Simulation summary

Crystal  Space group  Case  Method  Remark  Result  expt.
In2ZrBr6  P-3m1  -  vdW-DF3-opt2  -  heat of formation -1.4 eV per atom  -
Se4O9  R-3  -2% biaxial strain in the (0001) plane  r2SCAN+D3(BJ)  -  total energy per atom referenced to zero strain 3.387 meV atom⁻¹; direction-averaged in-plane stress σ_ip (positive for tension) -2.478 GPa  -
fluorite-type BaBr2  Fm-3m  -  hybrid DFT (HSE06)  -  heat of formation -2.5 eV per atom  BaBr2 (Pnma): formation enthalpy -755.3 kJ/mol, or -2.609 eV/atom (298 K)
Sr3Bi2O4Te2  R-3m, No. 166  -  mTASK  -  orientationally averaged effective hole mass (harmonic average) 0.275 mₑ  -
FeBe3  P4/mmm, No. 123  +0.8% uniaxial strain parallel to [110]  MACE-MPA-0 (machine-learned potential)  not the ground state  volume per atom 8 Å³/atom  -
ZnAlBiTe  R3m, No. 160  -  DFT-PBEsol  -  heat of formation -0.1 eV per atom  -
Y2CuAgSn  Amm2, No. 38  P = 4 GPa  DFT-PBEsol  without LO-TO splitting  highest optical phonon frequency at Γ 207 1/cm  -
Ru3HgSiGe  I4/mmm, No. 139  -  DFT (r2SCAN)  -  density of states within about 0.4 eV of the Fermi energy 0.607 states/eV per atom; arithmetic mean of the Voigt and Reuss shear moduli 76.09 GPa; Hill-averaged Young's modulus 203.1 GPa; elastic stiffness c11 327.9 GPa; elastic stiffness c12 180.4 GPa; elastic stiffness c13 139.4 GPa  -
RbAuC2  P4/mmm, No. 123  -  DFT (r2SCAN)  -  lowest q = 0 optical phonon frequency ν_opt (minus sign if imaginary) 29.67 1/cm; mean electronic dielectric constant ε_∞ 3.754; polarization-averaged long-wavelength refractive index 1.938; n_e − n_o 0.824  -
Pt3Mg  Pm-3m  -  DFT (r2SCAN)  -  heat of formation -0.6 eV per atom  formation enthalpy -178 kJ/mol, or -0.4612 eV/atom (powder, 298 K, solution calorimetry in tin)
V4Ni  Fmmm, No. 69  -  DFT (r2SCAN)  -  volume per atom 13 Å³/atom  -
B2 TiCo  Pm-3m  +3% biaxial strain in the (110) plane  DFT (r2SCAN)  -  crystal density 6.409 g/cm³; mean nearest-neighbour (NN) spacing 2.577 Å; d_min(Ti–first shell) 2.577 Å; maximum first-shell Ti–neighbour separation r_max 2.664 Å; (110) out-of-plane strain -2.116 %  -
Pd2AlGa  P4/mmm  -  HSE12  -  Debye temperature from elastic wave velocities 319.1 K  -
carbon disulfide (CS2)  R-3c, No. 167  P = 8 GPa  HSE06+D3(BJ)  without LO-TO splitting  highest optical phonon frequency at Γ 1628 1/cm  CS2 (Cmce) at ambient pressure: highest zone-centre phonon 1530 cm⁻¹ (ATR infrared)
Tl2HfBr2I4  C2/m, No. 12  -  DFT (LDA)  without LO-TO splitting  highest optical phonon frequency at Γ 214 1/cm  -
Sc4N3  I4/mmm, No. 139  -  DFT-PBEsol  -  heat of formation -1.8 eV per atom  -